Volume: calculated and measured

### K2HgCl4·H2O (Pbam)
| source | value | notes |
|---|---|---|
| DFT-r2SCAN | 21.38 Å³/atom | calculated |
| measured | 21.38 Å³/atom | diffraction |

### Mo3P (I-42m)
| source | value | notes |
|---|---|---|
| DFT-PBE | 14.62 Å³/atom | calculated |
| DFT-r2SCAN | 14.45 Å³/atom | calculated |
| DFT-PBEsol | 14.22 Å³/atom | calculated |
| measured | 14.46 Å³/atom | 173 K, diffraction |

### Na3NbO4 (C2/m)
| source | value | notes |
|---|---|---|
| r2SCAN+rVV10 | 11.93 Å³/atom | calculated |
| DFT-r2SCAN | 12.1 Å³/atom | calculated |
| DFT-HSE06 | 12.21 Å³/atom | calculated |
| measured | 12.25 Å³/atom | 300 K, diffraction |
| measured | 12.16 Å³/atom | 20 K, diffraction |

### hexagonal YbCu5 (P6/mmm)
| source | value | notes |
|---|---|---|
| DFT-r2SCAN | 14.47 Å³/atom | calculated |
| measured | 14.85 Å³/atom | diffraction |
| measured | 14.83 Å³/atom | diffraction |

### AgGaTe2 (I-42d)
| source | value | notes |
|---|---|---|
| PBE0 | 30.81 Å³/atom | calculated |
| DFT-PBEsol | 29.82 Å³/atom | calculated |
| DFT-HSE06 | 30.85 Å³/atom | calculated |
| measured | 29.51 Å³/atom | diffraction |

### Na2Li5Sn4 (R-3m)
| source | value | notes |
|---|---|---|
| DFT-r2SCAN | 23.22 Å³/atom | calculated |
| measured | 21.01 Å³/atom | diffraction |

### FeNb2O6 (Pbcn)
| source | value | notes |
|---|---|---|
| DFT-r2SCAN | 11.39 Å³/atom | calculated |
| r2SCAN+U | 11.55 Å³/atom | calculated |
| DFT-HSE06 | 11.48 Å³/atom | calculated |
| measured | 11.43 Å³/atom | diffraction |
| measured | 11.47 Å³/atom | diffraction |

### Ba4Nb14O23 (Cmmm)
| source | value | notes |
|---|---|---|
| DFT-r2SCAN | 13.16 Å³/atom | calculated |
| measured | 13.10 Å³/atom | diffraction |

### Cu(OH)F (P21/c)
| source | value | notes |
|---|---|---|
| DFT-r2SCAN | 9.02 Å³/atom | calculated |
| r2SCANh | 8.96 Å³/atom | calculated |
| PBE0 | 9.94 Å³/atom | calculated |
| measured | 9.87 Å³/atom | diffraction |

### BaGd2PtO5 (P4/mbm)
| source | value | notes |
|---|---|---|
| DFT-PBE | 14.7 Å³/atom | calculated |
| PBE+U | 14.78 Å³/atom | calculated |
| DFT-r2SCAN | 14.4 Å³/atom | calculated |
| measured | 14.40 Å³/atom | diffraction |

### ErPt3 (Pm-3m)
| source | value | notes |
|---|---|---|
| DFT-PBEsol | 16.46 Å³/atom | calculated |
| DFT-r2SCAN | 16.81 Å³/atom | calculated |
| DFT-HSE06 | 16.73 Å³/atom | calculated |
| measured | 16.63 Å³/atom | diffraction |

### YbIrGe (Pnma)
| source | value | notes |
|---|---|---|
| DFT-r2SCAN | 18.35 Å³/atom | calculated |
| measured | 17.85 Å³/atom | diffraction |

### 2H-LaBr2 (P63/mmc)
| source | value | notes |
|---|---|---|
| r2SCAN+rVV10 | 33.52 Å³/atom | calculated |
| DFT (LDA) | 31.3 Å³/atom | calculated |
| PBE+D3(BJ) | 32.82 Å³/atom | calculated |
| measured | 33.71 Å³/atom | diffraction |

### Mn2SiS4 (Pnma)
| source | value | notes |
|---|---|---|
| DFT-PBEsol | 18.33 Å³/atom | calculated |
| measured | 20.00 Å³/atom | diffraction |

### LiDyO2 (P21/c)
| source | value | notes |
|---|---|---|
| DFT-HSE06 | 12.95 Å³/atom | calculated |
| DFT-r2SCAN | 12.93 Å³/atom | calculated |
| measured | 13.18 Å³/atom | diffraction |

### C8H10Br2 (C2/c)
| source | value | notes |
|---|---|---|
| r2SCAN+rVV10 | 10.26 Å³/atom | calculated |
| measured | 11.16 Å³/atom | 298 K, diffraction |